{"formula": "cubic SbRh3", "sg": "Pm-3m", "case": "under biaxial strain of +2.4% in the (001) plane", "xc": "r²SCAN", "remark": "without LO-TO splitting", "highest optical phonon frequency at Γ [cm⁻¹]": 225}
{"formula": "TaTi2Ru", "sg": "P4/mmm", "xc": "rev-vdW-DF2", "calculated band gap [eV]": 0.00}
{"formula": "cubic SnLa3O", "sg": "Pm-3m", "case": "under biaxial strain of +0.8% in the (001) plane", "xc": "LDA", "wavenumber of the lowest-lying optical phonon at the Brillouin zone centre (negative if imaginary) [cm⁻¹]": 92.27}
{"formula": "orthorhombic TiZr2N", "sg": "Immm", "xc": "PET-MAD-S 1.6 (machine-learned potential)", "atomic volume [Å3/atom]": 17.1}
{"formula": "CaLa2Cu", "sg": "R-3m", "xc": "MS-PBEl", "heat of formation [eV per atom]": 0.07}
{"formula": "cubic perovskite cesium magnesium trichloride", "case": "at 4 gigapascals", "xc": "HSE06", "calculated band gap [eV]": 6.00, "lab value": "CsMgCl3 (P63/mmc) at ambient pressure: band gap 8.5 eV"}
{"formula": "Au2HgSiTe4", "sg": "I-42m", "xc": "PBEsol", "second-order elastic constant C44 [GPa]": 24.15, "VRH Poisson's ratio": 0.369, "vL (polycrystal) [km s⁻¹]": 3.120, "transverse sound velocity vt of the polycrystalline aggregate [km s⁻¹]": 1.419, "Debye characteristic temperature from elastic data [K]": 152.9}
{"formula": "Na2ThAs2", "sg": "P-3m1", "case": "on the lattice of Na2ThP2", "xc": "PBEsol+D4+SOC", "calculated band gap [eV]": 1.13}
{"formula": "Ag4Al", "sg": "C2/m", "xc": "PET-MAD-S 1.6 (machine-learned potential)", "atomic volume [Å3/atom]": 16.9}
{"formula": "trigonal Ga6In2Se7S", "sg": "P3m1", "case": "under biaxial strain of -0.5% in the (0001) plane", "xc": "HSE06+D3(BJ)", "remark": "without LO-TO splitting", "highest optical phonon frequency at Γ [cm⁻¹]": 332}
{"formula": "tetragonal Ni2ZrSi2", "sg": "I4/mmm", "xc": "mBEEF", "heat of formation [eV per atom]": -0.82}
{"formula": "rock-salt BaTe", "sg": "Fm-3m", "case": "+1.5% biaxial strain in the (001) plane", "xc": "mTASK", "calculated Eg (direct) [eV]": 3.849}